Relaxed structures from a DFT study of interstitial K in As2Te3 (C2/m)

They can include metastable forms and reference structures, such as a clean host or a free molecule. Learned potentials proposed many of the starting structures, and made any amorphous part.

A periodic cell (As20KTe30, charge +1), relaxed in r2SCAN+rVV10 with forces of up to 0.11 eV/Å left:
51
Lattice="-0.8559 0 9.9521 7.3066 -10.0542 0.0239 7.3066 10.0542 0.0239" pbc="T T T"
Te 5.572 -6.073 0.218
Te 5.567 -1.968 0.221
Te 5.332 6.035 0.317
Te 5.332 2.075 0.442
Te 12.637 -0.066 0.463
As 9.981 -4.021 1.289
As 3.089 -1.963 1.383
As 10.402 3.97 1.408
As 10.103 -0.017 1.478
As 2.795 2.025 1.462
Te 7.168 -4.021 2.259
Te 7.3 -8.211 2.627
Te 7.304 0.167 2.628
Te 7.798 3.97 2.727
Te 7.792 8.087 2.729
Te 3.9 -4.027 3.325
Te 3.742 0.111 3.357
Te 11.055 1.895 3.373
K 5.445 6.03 3.448
Te 10.455 -1.887 3.578
Te 3.152 3.897 3.561
As 7.932 -6.004 4.003
As 7.931 -2.04 4.005
As 1.255 0.021 4.238
As 8.569 1.982 4.263
As 8.797 6.028 4.29
As 5.196 -6.046 5.661
As 5.194 -1.992 5.665
As 12.815 -0.125 5.918
As 5.506 2.134 5.898
As 5.719 6.03 6.355
Te 10.449 -4.02 6.491
Te 2.748 -1.957 6.585
Te 10.271 -0.044 6.578
Te 2.959 2.055 6.556
Te 10.057 3.972 6.611
Te 6.289 -4.02 7.047
Te 6.35 -8.029 7.186
Te 6.348 -0.015 7.192
Te 6.499 3.893 7.738
Te 6.498 8.169 7.738
As 3.604 0.115 8.48
As 10.91 1.901 8.499
As 3.71 -4.019 8.568
As 10.907 -1.995 8.606
As 3.597 4.004 8.585
Te 8.346 -6.036 9.526
Te 8.347 -2.013 9.526
Te 1.113 0.019 9.595
Te 8.419 1.99 9.616
Te 8.504 6.03 9.723

A periodic cell (As20KTe30, charge -1), relaxed in r2SCAN+rVV10 with forces of up to 0.11 eV/Å left:
51
Lattice="-0.8559 0 9.9521 7.3066 -10.0542 0.0239 7.3066 10.0542 0.0239" pbc="T T T"
Te 5.556 2.019 0.268
Te 5.508 6.05 0.309
Te 5.589 -6.001 0.505
Te 5.491 -2.059 0.502
Te 12.914 0.069 0.603
As 2.842 -2.089 1.334
As 10.297 0.111 1.373
As 3.113 1.88 1.445
As 10.267 4.039 1.378
As 10.232 -3.858 1.55
Te 7.345 -0.005 2.249
Te 7.417 4.008 2.418
Te 7.315 8.055 2.444
Te 7.713 -3.949 2.732
Te 7.764 -8.042 2.875
Te 3.441 -3.969 3.434
Te 3.678 -0.097 3.393
Te 4.009 4.024 3.369
Te 10.894 -1.876 3.534
Te 10.794 2.025 3.478
As 8.217 1.94 3.946
As 8.325 -1.785 4.06
As 1.132 -0.186 4.099
As 8.213 5.952 4.126
As 9.067 -6.308 4.602
K 5.828 -5.919 4.626
As 5.559 -2.007 5.807
As 5.166 2.111 5.788
As 5.254 6.147 5.824
As 12.945 0.072 5.87
Te 8.562 3.819 6.211
Te 3.03 -2.107 6.573
Te 10.418 0.14 6.618
Te 2.616 2.016 6.581
Te 10.046 -3.825 6.662
As 10.966 4.023 6.908
Te 6.573 -7.959 7.234
Te 6.378 0.15 7.186
Te 6.539 -3.915 7.306
Te 6.497 8.02 7.276
Te 5.949 4.095 7.511
As 3.879 -4.109 8.488
As 11.201 2.133 8.533
As 3.263 4.317 8.54
As 3.82 -0.211 8.705
As 11.168 -1.797 8.751
Te 8.616 2.052 9.475
Te 8.565 5.98 9.47
Te 8.601 -1.902 9.62
Te 1.237 0.019 9.59
Te 8.213 -5.927 9.828

A periodic cell (As20KTe30, charge +1), relaxed in HSE06:
51
Lattice="-0.8559 0 9.9521 7.3066 -10.0542 0.0239 7.3066 10.0542 0.0239" pbc="T T T"
Te 5.56 -6.067 0.201
Te 5.557 -1.976 0.206
Te 5.304 6.034 0.304
Te 12.635 -0.072 0.44
Te 5.326 2.084 0.422
As 9.991 -4.021 1.271
As 3.106 -1.962 1.364
As 10.418 3.969 1.387
As 10.134 -0.016 1.473
As 2.821 2.025 1.459
Te 7.191 -4.021 2.264
Te 7.337 -8.209 2.614
Te 7.338 0.164 2.613
Te 7.83 3.98 2.713
Te 7.828 8.078 2.716
Te 3.917 -4.025 3.318
Te 3.739 0.121 3.339
Te 11.049 1.889 3.359
K 5.439 6.027 3.465
Te 10.448 -1.882 3.567
Te 3.139 3.889 3.552
As 7.941 -6.008 3.972
As 7.945 -2.036 3.972
As 1.274 0.036 4.201
As 8.584 1.968 4.222
As 8.825 6.027 4.255
As 5.189 -6.051 5.682
As 5.188 -1.983 5.686
As 12.781 -0.106 5.947
As 5.471 2.117 5.927
As 5.692 6.028 6.384
Te 10.45 -4.022 6.522
Te 2.76 -1.952 6.6
Te 10.255 -0.034 6.606
Te 2.944 2.043 6.589
Te 10.068 3.963 6.623
Te 6.254 -4.019 7.051
Te 6.323 -8.018 7.204
Te 6.322 -0.024 7.209
Te 6.451 3.882 7.737
Te 6.449 8.178 7.734
As 3.593 0.11 8.493
As 10.902 1.905 8.507
As 3.702 -4.019 8.58
As 10.893 -1.995 8.611
As 3.583 4.004 8.592
Te 8.356 -6.031 9.55
Te 8.358 -2.015 9.548
Te 1.131 0.011 9.619
Te 8.443 1.998 9.638
Te 8.524 6.031 9.731

A periodic cell (As20KTe30, charge -1), relaxed in HSE06:
51
Lattice="-0.8559 0 9.9521 7.3066 -10.0542 0.0239 7.3066 10.0542 0.0239" pbc="T T T"
Te 5.531 2.006 0.278
Te 5.483 6.082 0.335
Te 5.586 -5.985 0.457
Te 5.49 -2.06 0.463
Te 12.92 0.058 0.602
As 2.882 -2.119 1.299
As 10.302 4.054 1.333
As 10.329 0.132 1.362
As 3.124 1.826 1.456
As 10.136 -3.823 1.572
Te 7.402 0.001 2.206
Te 7.441 4.007 2.378
Te 7.381 8.044 2.455
Te 7.675 -3.888 2.674
Te 7.778 -8.107 2.907
Te 3.448 -3.972 3.402
Te 3.716 -0.111 3.354
Te 3.978 3.996 3.386
Te 10.807 2.04 3.455
Te 10.833 -1.881 3.562
As 8.246 1.943 3.866
As 8.291 -1.756 4.047
As 1.198 -0.231 4.109
As 8.236 5.95 4.06
As 9.085 -6.449 4.637
K 5.863 -5.89 4.659
As 5.528 -1.969 5.842
As 5.153 2.129 5.806
As 5.223 6.147 5.844
As 12.934 0.051 5.868
Te 8.511 3.758 6.206
Te 3.028 -2.099 6.587
Te 10.437 0.137 6.638
Te 2.607 1.986 6.57
Te 10.053 -3.815 6.71
As 10.915 4.007 6.89
Te 6.568 -8.003 7.222
Te 6.332 0.177 7.214
Te 6.472 8.016 7.271
Te 6.506 -3.856 7.355
Te 5.934 4.097 7.512
As 3.882 -4.122 8.452
As 11.211 2.135 8.504
As 3.806 -0.201 8.72
As 3.279 4.442 8.65
As 11.172 -1.78 8.761
Te 8.651 2.046 9.492
Te 8.576 5.973 9.477
Te 8.624 -1.878 9.64
Te 1.244 0.003 9.611
Te 8.217 -5.882 9.851

A periodic cell (As20KTe30, charge +1), relaxed in DD-RSH-CAM:
51
Lattice="-0.8559 0 9.9521 7.3066 -10.0542 0.0239 7.3066 10.0542 0.0239" pbc="T T T"
Te 5.573 -6.073 0.201
Te 5.57 -1.97 0.205
Te 5.318 6.034 0.305
Te 5.336 2.087 0.431
Te 12.644 -0.074 0.45
As 9.986 -4.022 1.29
As 3.098 -1.959 1.375
As 10.41 3.966 1.398
As 10.114 -0.022 1.476
As 2.803 2.031 1.461
Te 7.178 -4.021 2.254
Te 7.324 -8.213 2.615
Te 7.326 0.169 2.615
Te 7.833 3.978 2.715
Te 7.831 8.079 2.718
Te 3.929 -4.024 3.322
Te 3.755 0.123 3.35
Te 11.065 1.886 3.369
K 5.44 6.027 3.458
Te 10.439 -1.889 3.582
Te 3.13 3.895 3.566
As 7.918 -6.006 3.984
As 7.922 -2.037 3.985
As 1.278 0.029 4.224
As 8.588 1.974 4.245
As 8.829 6.027 4.281
As 5.182 -6.048 5.66
As 5.182 -1.987 5.664
As 12.797 -0.107 5.929
As 5.486 2.118 5.909
As 5.712 6.028 6.377
Te 10.456 -4.022 6.505
Te 2.741 -1.955 6.594
Te 10.256 -0.037 6.589
Te 2.944 2.047 6.572
Te 10.049 3.966 6.617
Te 6.251 -4.019 7.046
Te 6.327 -8.016 7.203
Te 6.327 -0.026 7.207
Te 6.464 3.879 7.743
Te 6.462 8.179 7.74
As 3.612 0.113 8.49
As 10.92 1.902 8.504
As 3.708 -4.019 8.568
As 10.901 -1.996 8.604
As 3.591 4.005 8.584
Te 8.347 -6.035 9.541
Te 8.348 -2.012 9.54
Te 1.12 0.02 9.614
Te 8.43 1.989 9.633
Te 8.511 6.031 9.729

A periodic cell (As20KTe30, charge -1), relaxed in DD-RSH-CAM:
51
Lattice="-0.8559 0 9.9521 7.3066 -10.0542 0.0239 7.3066 10.0542 0.0239" pbc="T T T"
Te 5.555 2.018 0.264
Te 5.508 6.055 0.309
Te 5.58 -5.988 0.498
Te 5.489 -2.063 0.498
Te 12.905 0.063 0.601
As 2.854 -2.094 1.329
As 10.298 0.116 1.369
As 3.103 1.858 1.444
As 10.261 4.049 1.377
As 10.215 -3.834 1.55
Te 7.372 -0.005 2.218
Te 7.429 3.999 2.414
Te 7.351 8.062 2.441
Te 7.715 -3.944 2.702
Te 7.786 -8.052 2.869
Te 3.432 -3.967 3.431
Te 3.69 -0.109 3.383
Te 4.016 4.013 3.363
Te 10.871 -1.865 3.545
Te 10.791 2.023 3.465
As 8.226 1.931 3.927
As 8.311 -1.781 4.045
As 1.157 -0.197 4.102
As 8.21 5.957 4.109
As 9.083 -6.329 4.594
K 5.831 -5.917 4.633
As 5.558 -1.996 5.832
As 5.148 2.117 5.796
As 5.231 6.141 5.821
As 12.957 0.063 5.871
Te 8.537 3.806 6.203
Te 3.043 -2.111 6.577
Te 10.441 0.146 6.617
Te 2.609 2.025 6.579
Te 10.038 -3.831 6.681
As 10.949 4.016 6.902
Te 6.577 -7.973 7.235
Te 6.352 0.165 7.204
Te 6.54 -3.894 7.349
Te 6.483 8.007 7.273
Te 5.928 4.099 7.511
As 3.882 -4.105 8.483
As 11.208 2.13 8.534
As 3.26 4.337 8.574
As 11.179 -1.799 8.741
As 3.824 -0.204 8.71
Te 8.62 2.053 9.483
Te 8.564 5.984 9.476
Te 8.615 -1.907 9.629
Te 1.245 0.008 9.597
Te 8.195 -5.91 9.85
